Calculated properties

When tugtupite (Na4BeAlSi4O12Cl) is calculated with LDA, the computed largest gap near EF is 4.550 eV and the computed energy separation between the highest filled and lowest empty states is 4.550 eV.

When the neutral copper interstitial in SrAs2S4 (space group P1) (supercell of 35 atoms) is calculated with r²SCAN+D4+SOC, the computed largest gap near EF is 0.837 eV and the computed energy separation between the highest filled and lowest empty states is 0.000 eV.

When a cadmium-for-zinc substitution in BaLa2ZnO5 (space group I4/mcm) (sublattice concentration 1/4) is calculated with HSE06, the computed largest gap near EF is 4.504 eV and the computed energy separation between the highest filled and lowest empty states is 4.504 eV. Experimentally, BaLa2ZnO5 (I4/mcm) has an optical gap of 4.7 eV (roughly, from a Tauc plot for an indirect gap, at an unstated temperature, by diffuse reflectance, on a powder).

When a neutral sulfur vacancy (site 1 of 3) in W2S3Se (space group Imm2) (supercell of 24 atoms) is calculated with r²SCAN+D3(BJ), the computed largest gap near EF is 0.404 eV and the computed energy separation between the highest filled and lowest empty states is 0.404 eV.

We ran HSEsol on an iridium-for-copper substitution in delafossite copper(I) aluminate (space group R-3m) (sublattice concentration 1/16) and found that its computed largest gap near EF is 1.750 eV, its total magnetic moment per cell is 2 Bohr magnetons and its highest spin magnetic moment among all atomic sites is 1.536 Bohr magnetons.

We ran DSH on Mg2Zn5Te7 (space group Imm2) and found that its computed largest gap near EF is 2.786 eV and its computed energy separation between the highest filled and lowest empty states is 2.786 eV.

When a lead-for-aluminum substitution (site 1 of 2) in InAl2P3 (space group R3) (sublattice concentration 1/16) is calculated with MS-B86bl, the computed largest gap near EF is 1.000 eV and the computed energy separation between the highest filled and lowest empty states is 0.149 eV.

When In3Al2PSb4 (space group Cm) is calculated with HSE06, the computed largest gap near EF is 0.787 eV and the computed energy separation between the highest filled and lowest empty states is 0.787 eV.

When a phosphorus-for-selenium substitution (site 5 of 5) in Hf2TiSSe5 (space group Cm) (sublattice concentration 1/15) is calculated with HSE06+D3(BJ), the computed largest gap near EF is 0.720 eV and the computed energy separation between the highest filled and lowest empty states is 0.000 eV.

We ran HSE06 on a neutral chlorine vacancy (1-fold site) in manganese tetrachloride (space group P2/c) (supercell of 30 atoms) and found that its computed largest gap near EF is 1.679 eV, its computed energy separation between the highest filled and lowest empty states is 1.679 eV, its total magnetic moment per cell is 19 Bohr magnetons and its highest spin magnetic moment among all atomic sites is 3.718 Bohr magnetons.

When a neutral O vacancy (site 3 of 4) in TiGe3O8 (space group P2/m) (48-atom cell) is calculated with LDA, the computed largest gap near EF is 0.946 eV and the computed energy separation between the highest filled and lowest empty states is 0.946 eV.

We ran B1WC on a neutral bismuth vacancy in K4CdBi2 (space group R-3m) (supercell of 28 atoms) and found that its computed largest gap near EF is 0.758 eV, its total magnetic moment per cell is 1 Bohr magnetons and its highest spin magnetic moment among all atomic sites is 0.055 Bohr magnetons.

We ran HSE06 on Sb2Se2Te (space group R-3m) and found that its computed largest gap near EF is 0.693 eV and its computed energy separation between the highest filled and lowest empty states is 0.693 eV.

When a silicon-for-boron substitution (site 2 of 4) in B3P2As (space group Pmm2) (sublattice concentration 1/12) is calculated with PBEsol, the computed largest gap near EF is 0.721 eV and the computed energy separation between the highest filled and lowest empty states is 0.000 eV.

We ran MN12-SX on Ga substituting for Al in ZnAl2Se4 (space group I41/amd) (1 in 8) and found that its computed largest gap near EF is 1.953 eV and its computed energy separation between the highest filled and lowest empty states is 1.953 eV. In the lab, undoped ZnAl2Se4 (I-4) shows a band gap of 3.52 eV (13 K, optical energy gap).

When Cs2Pt3S4 (space group Fmmm) is calculated with TASK, the computed largest gap near EF is 2.199 eV and the computed energy separation between the highest filled and lowest empty states is 2.199 eV.

When an arsenic-for-tellurium substitution in Cd3HgSe2Te2 (space group Cmm2) (sublattice concentration 1/8) is calculated with LAK, the computed largest gap near EF is 0.651 eV and the computed energy separation between the highest filled and lowest empty states is 0.000 eV.

We ran TM on Pb2Cd5Te7 (space group P1) and found that its computed largest gap near EF is 1.038 eV and its computed energy separation between the highest filled and lowest empty states is 1.038 eV.

We ran GW (G0W0@r²SCAN) on a neutral oxygen vacancy (site 7 of 7) in MgZn6O7 (space group Cm) (supercell of 28 atoms) and found that its computed largest gap near EF is 2.918 eV and its computed energy separation between the highest filled and lowest empty states is 2.918 eV.

When Cs substituting for K in KNa4I5 (space group Immm) (1 in 5) is calculated with HSE06, the computed largest gap near EF is 4.526 eV and the computed energy separation between the highest filled and lowest empty states is 4.526 eV.

We ran LDA on a selenium-for-sulfur substitution (site 4 of 8) in CdZnS2 (space group Pm) (sublattice concentration 1/16) and found that its computed largest gap near EF is 1.152 eV and its computed energy separation between the highest filled and lowest empty states is 1.152 eV.

We ran r2SCAN on an arsenic-for-sulfur substitution (site 2 of 2) in Sc3InS6 (space group R3) (sublattice concentration 1/24) and found that its computed largest gap near EF is 0.771 eV and its computed energy separation between the highest filled and lowest empty states is 0.771 eV.

When a neutral Pb-on-Cl antisite in RbPbSbCl6 (space group P312) (27-atom cell) is calculated with r2SCAN, the computed largest gap near EF is 1.142 eV and the computed energy separation between the highest filled and lowest empty states is 1.108 eV.

When a neutral Br vacancy in BaCaSbBr (space group R-3m) (32-atom cell) is calculated with HSE06, the computed largest gap near EF is 2.240 eV and the computed energy separation between the highest filled and lowest empty states is 0.000 eV.

We ran HSE06 on a zirconium-for-hafnium substitution in BaPbHf2O6 (space group Amm2) (sublattice concentration 1/6) and found that its computed largest gap near EF is 5.110 eV and its computed energy separation between the highest filled and lowest empty states is 5.110 eV.

When S substituting for O (site 4 of 4) in K2ZnSi2O6 (space group C2221) (1 in 24) is calculated with PBEsol, the computed largest gap near EF is 3.675 eV and the computed energy separation between the highest filled and lowest empty states is 3.675 eV.

When Zn substituting for Ca in CaY2SnO6 (space group R3) (1 in 4) is calculated with HISS, the computed largest gap near EF is 6.189 eV and the computed energy separation between the highest filled and lowest empty states is 6.189 eV.

When Ti3SiO8 (space group Cm) is calculated with HSEsol, the computed largest gap near EF is 4.295 eV and the computed energy separation between the highest filled and lowest empty states is 4.295 eV.

We ran SCAN+rVV10 on AgAlGeSe4 (space group I-4) and found that its computed largest gap near EF is 1.651 eV and its computed energy separation between the highest filled and lowest empty states is 1.651 eV. In the lab, AgAlGeSe4 (phase not stated) shows an optical gap of 2.02 eV (298 K).

When a freestanding sheet of Hf3PtS8 is calculated with HSE06, the computed largest gap near EF is 2.077 eV and the computed energy separation between the highest filled and lowest empty states is 2.077 eV.

When a neutral sulfur vacancy (next to 1 Cu, 1 Ga and 2 Mn) in CuMnGaS3 (space group P1) (supercell of 36 atoms) is calculated with DD-RSH-CAM, the computed largest gap near EF is 1.778 eV, the computed energy separation between the highest filled and lowest empty states is 1.778 eV, the total magnetic moment per cell is 0.000 Bohr magnetons and the highest spin magnetic moment among all atomic sites is 4.521 Bohr magnetons.

We ran PBEsol on neutral antisite phosphorus on the arsenic sublattice (next to 1 Ga and 3 In) in In2Ga2P3As (space group Pm) (supercell of 32 atoms) and found that its computed largest gap near EF is 0.517 eV and its computed energy separation between the highest filled and lowest empty states is 0.517 eV.